| crystal | space group | system | experiment | theory | remark | result |
|---|---|---|---|---|---|---|
| Zn4TeSSe2 | Cm | - | - | GGA-PBE | - | CBM effective mass 0.10 mₑ |
| Sr3Ti2RuO9 | P-3m1 | - | - | r²SCAN | - | V/N 12.0 Å3/atom |
| SnGeTe2 | P4/mmm | (110) surface, 9.1 Å film | - | LDA | doubtful: it includes the strain energy of another functional's geometry | surface energy γ 0.39 J m-2 |
| bcc Fe | Im-3m | - | volume 11.70 Å³/atom (8 K, diffraction) | GGA-PBE | - | V/N 11.4 Å3/atom |
| ordered AlP0.8As0.2 | R3m | neutral phosphorus antisite on the aluminum site (site 2 of 5), 70-atom host supercell | - | r2SCAN+rVV10 | - | calculated width of the largest electronic gap close to EF 1.328 eV; calculated HOMO-LUMO gap 0.358 eV |
| beta-indium monoselenide | - | - | - | PET-OMat-S+D3(BJ) (machine-learned potential) | - | V/N 29.5 Å3/atom |
| ScHgGaO4 | R3m | (11-20) surface plane, slab thickness = 5.0 Å | - | LDA | - | calculated min. direct gap 2.463 eV |
| W2Mo2Ge3Si5 | Pm | neutral germanium antisite on the molybdenum site (next to 3 Ge and 7 Si), 24-atom host supercell | - | r²SCAN | - | density of states within about 0.4 eV of the Fermi energy 0.293 states/eV per atom |
| theta-alumina | C2/m | (100) surface plane, slab thickness = 17.2 Å | Al2O3 (phase not stated): mean surface energy 0.905 J/m² (polycrystal) | GGA-PBEsol | - | surface energy γ 0.76 J m-2 |
| BAs | P3m1 | sheet, 4 layers | - | rev-vdW-DF2 | doubtful | hole effective mass mh* harmonically averaged over directions 0.600 mₑ |
| MnTiSb2 | P-3m1 | (11-20) surface, 8.0 Å film | - | GGA-PBE | - | mean nearest-neighbour (NN) spacing 2.710 Å; film thickness measured between the outermost atomic centers 6.343 Å; shortest interatomic distance 2.687 Å |
| Co2NiSi6 | I4/mmm | (100) surface plane, slab thickness = 7.6 Å | - | GGA-PBE | - | mean nearest-neighbour (NN) spacing 2.314 Å; film thickness measured between the outermost atomic centers 6.027 Å; shortest interatomic distance 2.264 Å |
| Pb8SeS3Te4 | I4/mmm | - | - | LDA | doubtful: it includes the strain energy of another functional's geometry | formation energy per atom -0.45 eV atom⁻¹ |
| TaW2Si6 | C2/m | neutral Si vacancy (next to 5 Si, 3 Ta and 2 W), 27-atom cell, from the pure elements | - | MACE-MPA-0 (machine-learned potential) | - | ΔEf 2.03 eV |
| WSSe | R3m | sheet, 1 layer | - | PBE+D3(BJ) | doubtful | VBM depth below vacuum 5.77 eV |
| ordered Mg0.5Cd0.5Ag | Fm-3m | neutral magnesium antisite on the cadmium site, 32-atom host supercell | - | r2SCAN+rVV10 | - | density of states within about 0.4 eV of the Fermi energy 0.268 states/eV per atom |
| ordered Hf0.5Ti0.5O2 | P2/c | - | - | GGA-PBEsol | - | average distance between Ti and its 6 nearest neighbours 1.967 Å |
| Ge2Si | I4/mmm | sheet, 1 layer | - | r²SCAN | - | workfunction 4.50 eV |
| molybdenum trioxide | - | phosphorus substitutional on oxygen (site 1 of 3) in a sheet, x_P = 8.33% | - | GGA-PBEsol | doubtful | electron affinity χ 6.95 eV |
| WMoS4 | P-6m2 | - | - | PBE+D3(BJ) | - | cell length a 3.151 Å; c lattice constant 12.10 Å |
| FePI | Pmn2_1 | - | - | HSEsol | - | calculated width of the largest electronic gap close to EF 1.325 eV; calculated HOMO-LUMO gap 1.325 eV |
| ordered Ge0.75Si0.25O2 | C2/m | bismuth substitutional on germanium (site 1 of 2), 1 in every 9 substituted | - | rev-vdW-DF2 | - | calculated width of the largest electronic gap close to EF 0.914 eV; calculated HOMO-LUMO gap 0.000 eV |
| antifluorite potassium oxide | - | (110) surface plane, slab thickness = 9.0 Å | - | PBE+D3(BJ) | - | VBM depth below vacuum 2.47 eV |
| Ga3AsSb2 | P3m1 | (11-20) surface plane, slab thickness = 6.3 Å | - | GGA-PBE | doubtful: it includes the strain energy of another functional's geometry | surface energy γ 0.48 J m-2 |